Simulation summary

- GeSi2N4 (No. 9), biaxial ε_∥ = +2%, (001) plane: PET-OMAD-S (machine-learned potential) strain-induced change in total energy 11.76 meV atom⁻¹, ⟨σ_∥⟩ (tension positive) 9.014 GPa
- In3GaP4 (No. 215), -2% uniaxial strain parallel to [111]: PET-MAD-S 1.6 (machine-learned potential) strain-induced change in total energy 3.635 meV atom⁻¹, uniaxial stress σ (positive in tension) -2.352 GPa
- TaSiC2 (No. 156), biaxial ε_∥ = -1%, (0001) plane: DFT (PBE) calculated band gap E_g 0.00 eV
- Sc4AlN5 (I4/mmm): PET-MAD-S 1.6+D3(BJ) (machine-learned potential) V/N 10.6 A^3/atom
- ZrRuPtSi2 (No. 119): DFT (PBE) D(E) averaged from about 0.2 eV below to about 0.2 eV above E_F 0.385 states/eV per atom, Drude plasma energy ħω_p averaged over directions 4.821 eV, bare in-plane plasma frequency ω_p,ab 4.234 eV, intraband plasma frequency ω_p (E ∥ c) 5.819 eV, directionally averaged resistivity–mean free path product 13.18 10⁻¹⁶ Ω m², in-plane ρλ product 16.26 10⁻¹⁶ Ω m²
- Sr2Co2O5 (P4/mmm), spins ferromagnetic: DFT (PBEsol) total magnetic moment per atom 0.57 μB per atom
- MnFePd6 (No. 123), same cell size and shape as MnFeNi6: DFT (PBEsol) D(E) averaged from about 0.2 eV below to about 0.2 eV above E_F 0.739 states/eV per atom, degree of spin polarisation around E_F 0.92 %, maximum spin magnetic moment on a single atom 3.315 μB
- CdHgS2 (No. 8), -1% uniaxial strain parallel to [100]: DFT (r2SCAN) V/N 25.8 A^3/atom
- hexagonal Ni2In (No. 194), at 2 GPa: PET-OMat-S (machine-learned potential) V/N 13.8 A^3/atom [expt.: Ni2In (P63/mmc) at ambient pressure: volume 12.97 Å³/atom (diffraction)]
- AlB3N4 (No. 38): hybrid DFT (HSE06) calculated smallest valence-to-conduction band gap at the same k-point 4.229 eV
- Si3Sb4 (No. 220): DFT (PBE) ρ_calc 4.949 g/cm^3, mean nearest-neighbour distance 2.651 Å, lattice parameter a 9.153 Å, avg. NN distance at the Sb site (3 neighbors) 2.651 Å
- CdZnSSe (Pmm2): DFT (r2SCAN) static dielectric constant 9.5